{"compound": "ZrNb4", "space_group": "R-3m", "method": "r2SCAN+SOC", "density of states within about 0.2 eV of the Fermi energy [states/eV per atom]": 1.418}
{"compound": "TaV2Ge6", "space_group": "C222", "system": "with the lattice vectors of TaNb2Ge6", "method": "DFT (r2SCAN)", "nearest-neighbor distance averaged over all atoms [angstrom]": 2.653, "⟨d_NN⟩ (V site, 10-fold coordination) [angstrom]": 2.785}
{"compound": "ZnTl2SnP4", "space_group": "I-42m", "method": "MACE-MPA-0 (machine-learned potential)", "single-crystal elastic constant C44 [GPa]": 28.15, "highest zone-center phonon frequency of the computed cell [cm-1]": 296.8, "Poisson's ratio ν_H in the Hill approximation": 0.350, "longitudinal wave speed c_L in a polycrystal [km s⁻¹]": 3.933, "transverse wave speed c_T in a polycrystalline solid [km s⁻¹]": 1.891, "elastic Debye temperature θ_D [K]": 215.3}
{"compound": "SrMg2P2", "space_group": "P-3m1", "method": "PET-MAD-S 1.6 (machine-learned potential)", "heat of formation [eV atom⁻¹]": -1.16}
{"compound": "Mg3HfZr2N6", "space_group": "C2/m", "method": "DFT (PBEsol)", "remark": "doubtful", "average electron effective mass [m_0]": 0.34}
{"compound": "Cd4Al3GaAs4O4", "space_group": "P1", "method": "r2SCAN+D3(BJ)-ATM", "m_h* (harmonic average over directions) [m_0]": 0.597}
{"compound": "Ba5Sb3P", "space_group": "Cmc21", "method": "DFT (r2SCAN)", "heat of formation [eV atom⁻¹]": -1.26}
{"compound": "TiAgZn2", "space_group": "Fm-3m", "method": "DFT (r2SCAN)", "remark": "without LO-TO splitting", "highest-frequency Γ mode without LO–TO splitting [cm-1]": 242}
{"compound": "NaCu2AsTe4", "space_group": "I-42m", "method": "DFT (PBEsol)", "remark": "doubtful: the gap is so narrow that the bands may be crossed or inverted", "computed E_g (direct) [eV]": 0.127}
{"compound": "K2MgGeO4", "space_group": "I-4", "method": "DFT (PBEsol)", "single-crystal elastic constant C13 [GPa]": 47.58, "single-crystal elastic constant C33 [GPa]": 52.88, "single-crystal elastic constant C44 [GPa]": 33.53, "Poisson's ratio ν_H in the Hill approximation": 0.310, "longitudinal wave speed c_L in a polycrystal [km s⁻¹]": 5.299, "transverse wave speed c_T in a polycrystalline solid [km s⁻¹]": 2.779}
{"compound": "LaCuP", "space_group": "P63/mmc", "system": "with the lattice vectors of LaRhP", "method": "DFT (r2SCAN)", "ρ_ab (phonon-limited, 300 K) [μΩ cm]": 55.23, "phonon-limited electrical resistivity ρ_c at 300 K [μΩ cm]": 123.8, "electron-phonon interaction constant lambda": 0.556, "electron mean free path λ (300 K) [nm]": 2.505}
{"compound": "WMoPd4", "space_group": "P4/mmm", "method": "DFT (PBEsol)", "density of states within about 0.2 eV of the Fermi energy [states/eV per atom]": 0.747, "polycrystalline shear modulus in the Voigt-Reuss-Hill approximation [GPa]": 107.3, "isotropic Young's modulus in the Voigt–Reuss–Hill (VRH) scheme [GPa]": 279.8, "single-crystal elastic constant C11 [GPa]": 435.1, "single-crystal elastic constant C12 [GPa]": 108.0, "single-crystal elastic constant C13 [GPa]": 174.8}
{"compound": "La3CoSn", "space_group": "Pm-3m", "system": "biaxial ε_∥ = +0.8%, (111) plane", "method": "SevenNet-l3i5 (machine-learned potential)", "energy relative to the unstrained structure [meV per atom]": 0.666, "direction-averaged in-plane stress σ_ip (positive for tension) [GPa]": 0.429}
{"compound": "rhombohedral ZnIn2S4", "space_group": "R3m", "system": "biaxial ε_∥ = +1%, (0001) plane", "method": "HSE06+D3", "volume [Å³ per atom]": 23.1, "expt.": "unstrained ZnIn2S4 (R3m): volume = 22.65 Å³/atom (diffraction)"}
{"compound": "GeSn", "space_group": "P-6m2", "method": "DFT (PBEsol)", "density of states within about 0.2 eV of the Fermi energy [states/eV per atom]": 0.052}
{"compound": "InGaSe2", "space_group": "P-1", "method": "SevenNet-0 (machine-learned potential)", "elastic Debye temperature θ_D [K]": 131.8}
{"compound": "IrPt2", "space_group": "P-3m1", "method": "DFT (r2SCAN)", "elastic Debye temperature θ_D [K]": 301.5}
{"compound": "C15 TiCo2", "space_group": "Fd-3m", "method": "PET-MAD-S 1.6 (machine-learned potential)", "volume [Å³ per atom]": 11.8, "expt.": "volume = 12.55 Å³/atom (diffraction)"}
{"compound": "Ti4Pt4In2BiSb", "space_group": "I-4", "method": "DFT (r2SCAN)", "lowest zone-center optical phonon frequency (negative if imaginary) [cm-1]": 75.04}
{"compound": "NbRe3", "space_group": "P42/mmc", "method": "HSEsol+SOC", "computed band gap [eV]": 0.00}
{"compound": "AgSeO3", "space_group": "P21/m", "system": "biaxial ε_∥ = +1.5%, (001) plane", "method": "hybrid DFT (HSE06)", "computed E_g (direct) [eV]": 2.434, "energy relative to the unstrained structure [meV per atom]": 2.101, "direction-averaged in-plane stress σ_ip (positive for tension) [GPa]": 1.722}
{"compound": "HfAg2", "space_group": "P6/mmm", "method": "hybrid DFT (HSE06)", "density of states within about 0.2 eV of the Fermi energy [states/eV per atom]": 0.501, "mean Fermi velocity ⟨v_F⟩ [10⁵ m/s]": 6.161}
{"compound": "In3GaAlN5", "space_group": "R3m", "method": "PET-OMat-S (machine-learned potential)", "lowest zone-center optical phonon frequency (negative if imaginary) [cm-1]": 60.00}
{"compound": "BaLaAuS3", "space_group": "Cmcm", "method": "SevenNet-l3i5 (machine-learned potential)", "remark": "without LO-TO splitting", "highest-frequency Γ mode without LO–TO splitting [cm-1]": 252}
{"compound": "Zn4STe3", "space_group": "P3m1", "method": "DFT (PBEsol)", "bulk modulus [GPa]": 54}
{"compound": "α-rhombohedral B", "system": "+1.5% [11-20] uniaxial strain", "method": "PET-OMAD-S (machine-learned potential)", "lattice thermal conductivity at 300 K, averaged over x, y and z [W/m-K]": 113.7, "κ_L perpendicular to c at 300 K [W/m-K]": 97.25, "c-axis component of the lattice thermal conductivity tensor at 300 K [W/m-K]": 146.5, "direction-averaged lattice contribution to the thermal conductivity at 300 K with every element isotopically pure [W/m-K]": 137.3, "expt.": "unstrained B (phase not stated): thermal conductivity = 27 W/(m K) (crystalline), thermal conductivity = 27.7 W/(m K) (300 K); unstrained B (β, R-3m): thermal conductivity = 27.6 W/(m K) (300 K)"}
{"compound": "Ba2FeO2F2", "space_group": "I4/mmm", "system": "with the lattice vectors of Sr2FeO2F2", "method": "hybrid DFT (HSE06)", "lowest zone-center optical phonon frequency (negative if imaginary) [cm-1]": 103.3}
{"compound": "MgZnO2", "space_group": "R3m", "system": "biaxial ε_∥ = -1.5%, (0001) plane", "method": "rigid-ion Morse (force field)", "volume [Å³ per atom]": 11.7}
{"compound": "CsKZrF6", "space_group": "P312", "system": "-4.5% biaxial strain in the (10-10) plane, other dimensions held", "method": "DFT (r2SCAN)", "energy relative to the unstrained structure [meV per atom]": 11.44, "direction-averaged in-plane stress σ_ip (positive for tension) [GPa]": -1.914}
{"compound": "TaWMo2N4", "space_group": "P-3m1", "method": "r2SCAN-L", "volume [Å³ per atom]": 10.3}
{"compound": "LaAuOS", "space_group": "Cmme", "method": "MACE-MPA-0 (machine-learned potential)", "polycrystalline shear modulus in the Voigt-Reuss-Hill approximation [GPa]": 34.12, "isotropic Young's modulus in the Voigt–Reuss–Hill (VRH) scheme [GPa]": 88.93, "Poisson's ratio ν_H in the Hill approximation": 0.303, "longitudinal wave speed c_L in a polycrystal [km s⁻¹]": 3.822, "transverse wave speed c_T in a polycrystalline solid [km s⁻¹]": 2.031, "elastic Debye temperature θ_D [K]": 252.1}
{"compound": "Mg2PtPd", "space_group": "P4/mmm", "method": "SCAN", "computed band gap [eV]": 0.00}